Computed values

Q: What does DFT-PBEsol give for β-cristobalite SiO2 in I-42d?
A: The theoretical min. direct gap is 5.835 eV.
In experiments on SiO2 (P42/mnm), the optical gap is 8.75 eV (single crystal, 290 K, optical absorption threshold).

Q: What does DFT-r2SCAN give for ordered Si$_{0.5}$Ge$_{0.5}$ in P$\bar{6}$m2 ((10$\bar{1}$0) plane strained biaxially by -3.6%)?
A: The theoretical electronic band gap is 0.00 eV.
Measurements on Si0.5Ge0.5 (alloy, amorphous) find an optical gap of 1.43 eV (film, hydrogenated a-Si,Ge:H, about 50 at.% Ge, magnetron sputtered, Tauc plot).

Q: What does DFT-r2SCAN give for perovskite MgCNi$_3$ (under an applied pressure of 6 GPa)?
A: The DOS within ~0.2 eV of E$_F$ is 0.826 states/eV per atom, the direction-averaged Drude plasma frequency is 3.534 eV and the orientationally averaged ρλ figure of merit is 10.82 10⁻¹⁶ Ω m².
In the lab, MgCNi3 (Pm-3m) at ambient pressure shows a plasma energy of 2.11 eV (polycrystal, 300 K, Drude-Lorentz fit to infrared conductivity).

Q: What does DFT-PBEsol give for Zr2HfCN2 in I4/mmm?
A: The DOS within ~0.2 eV of E$_F$ is 0.255 states/eV per atom, the Voigt–Reuss–Hill shear modulus is 183.7 GPa, the E$_{VRH}$ is 447.1 GPa, the single-crystal elastic constant C11 is 502.5 GPa, the single-crystal elastic constant C12 is 182.7 GPa and the single-crystal elastic constant C13 is 108.6 GPa.